Calculated properties

monoclinic ordered ZnS0.5Se0.25Te0.25 (Pm), under uniaxial strain of +0.8% in the [100] direction by DFT-r2SCAN -> unit cell dimension a 6.590 angstrom, lattice constant b 3.981 angstrom, cell parameter along the c axis 6.879 angstrom, mass density 4.898 g/cc, mean nearest-neighbor separation 2.395 angstrom, shortest Te–neighbor distance in the first coordination shell 2.579 angstrom
TaMoVCrC2 (P4mm) by DFT-r2SCAN -> E_f -0.3 eV/atom
FePtNi2B2 (Fmm2) by DFT-r2SCAN -> net spin moment 0.5 μ_B/atom
tetragonal niobium oxide phosphate (P4/nmm), (100) in-plane biaxial strain of +0.8% by DD-RSH-CAM -> calculated bandgap energy 6.8 eV
cubic LaAuCu4 (F-43m) by DFT-PBEsol -> isotropically averaged Drude plasma energy 3.646 eV, (ρλ)_avg over directions 18.13 10⁻¹⁶ Ω m², Poisson's ratio νH in the Hill approximation 0.363, polycrystalline longitudinal sound velocity 4.032 km s⁻¹, vt (polycrystal) 1.871 km s⁻¹, Debye temperature ΘD from the average sound velocity 252.2 K
monoclinic AsSeBr (P2_1/m) by rVV10 -> arithmetic mean of the Voigt and Reuss shear moduli 12.23 GPa, E_Hill 31.74 GPa, Poisson's ratio νH in the Hill approximation 0.298, hole eff. mass (directional harmonic avg.) 1.010 m_0
hexagonal NaCdP (P6_3/mmc) by vdW-DF3-opt1 -> bulk modulus K 36 GPa
orthorhombic ordered Al0.25Ga0.75N (Pmm2) by GFN1-xTB (tight binding) -> volume per atom 13 Å³ per atom
tetragonal GeSi5 (I-4m2), under 3 GPa pressure by GFN1-xTB (tight binding) -> calculated bandgap energy 0.4 eV
tetragonal Cu3Ir (I4/mmm) by DFT-PBEsol -> bulk resistivity at room temperature 18 micro-ohm cm
trigonal Hf3C2O (P-3m1) by DFT-r2SCAN -> volume per atom 12 Å³ per atom
BBr3 (P63/m), at 1 GPa by PBEsol+D3 -> volume per atom 26 Å³ per atom; vs expt.: BBr3 (P63/m) at ambient pressure: volume 30.65 Å³/atom (diffraction)
tetragonal NaGaSnO4 (I-4) by DFT-PBEsol -> bulk modulus K 40 GPa
monoclinic NaLiH4O2BrI (Pm) by DFT (LDA) -> calculated bandgap energy 3.5 eV
trigonal CoNiCuSn2 (P3m1), (11-20) in-plane biaxial strain of -2% by DFT-r2SCAN -> volume per atom 15 Å³ per atom
tetragonal ordered Hg0.5Zn0.5Se0.75Te0.25 (P-4m2) by DFT (LDA) (remark: without LO-TO splitting) -> highest optical phonon frequency at Γ 208 cm⁻¹
NiCo2Si2 (P3m1), on the lattice of NiCo2Ge2 by DFT-PBEsol -> phonon resistivity ρph perpendicular to c at T = 300 K 18.06 micro-ohm cm, ρph(300 K) along c 34.34 micro-ohm cm, λep 0.312, conduction-electron mean free path at 300 K 5.613 nm
monoclinic LiVSe3 (Cm) by r2SCAN+D3(BJ)-ATM -> volume per atom 25 Å³ per atom
monoclinic Ge2BiSbSe5 (Cm) by DFT-r2SCAN -> unit cell dimension a 12.86 angstrom, lattice constant b 5.750 angstrom, cell parameter along the c axis 9.092 angstrom, mass density 5.828 g/cc, mean nearest-neighbor separation 2.612 angstrom, angle β between the conventional lattice vectors a and c 132.4 °
monoclinic CoRhAg2Te8 (C2/m) by AM05 -> volume per atom 25 Å³ per atom
tetragonal SrYSn4 (I-4m2) by DFT-PBEsol -> volume per atom 30 Å³ per atom
orthorhombic GeNb3C3Sn (Pmm2), (001) in-plane biaxial strain of +1.5% by HSE12s -> N(E) within ~0.2 eV of EF 0.389 states/eV per atom
Be2Ge2BiSb3 (C2), on the lattice of Be2Si2BiSb3 by DFT-HSE06 -> calculated bandgap energy 0.4 eV
tetragonal CaZn3Ge (P4mm) by DFT-PBEsol (remark: without LO-TO splitting) -> highest optical phonon frequency at Γ 228 cm⁻¹
CsNaSeF6 (P312), -2% biaxial strain in the (0001) plane by DFT (LDA) -> energy difference ΔE with respect to the unstrained lattice 2.003 meV atom⁻¹, mean in-plane stress (negative in compression) -0.842 GPa
SrAg2Se2 (I4/mmm) by DFT-HSE06 -> mass density 6.455 g/cc, mean nearest-neighbor separation 2.893 angstrom, unit cell dimension a 4.091 angstrom, cell parameter along the c axis 14.18 angstrom, d_min(Ag–any atom) 2.782 angstrom
orthorhombic PdNi5 (Cmmm) by EAM (force field) -> bulk modulus K 168 GPa
HgMoO4 (C2/c), +2.4% biaxial strain in the (100) plane by HSE06+BSE -> lowest direct exciton binding energy 0.745 eV, lowest bright exciton energy 3.419 eV, refractive index at 589 nm including excitonic effects 2.347
rhombohedral CSi7 (R3m) by DFT-PBEsol -> calculated bandgap energy 0.0 eV
α-germanium monoselenide, under uniaxial strain of +0.5% in the [010] direction by r2SCAN+rVV10 (remark: without LO-TO splitting) -> highest optical phonon frequency at Γ 235 cm⁻¹; vs expt.: unstrained GeSe (gamma, hexagonal layered, P63mc): highest zone-centre phonon 269 cm⁻¹ (Raman spectroscopy)
K4Li4Te3Se (Pm) by PET-OMAD-S (machine-learned potential) -> vt (polycrystal) 2.040 km s⁻¹, Debye temperature ΘD from the average sound velocity 225.0 K
monoclinic LiCuGa2Se2S2 (C2) by DFT-HSE06 -> volume per atom 21 Å³ per atom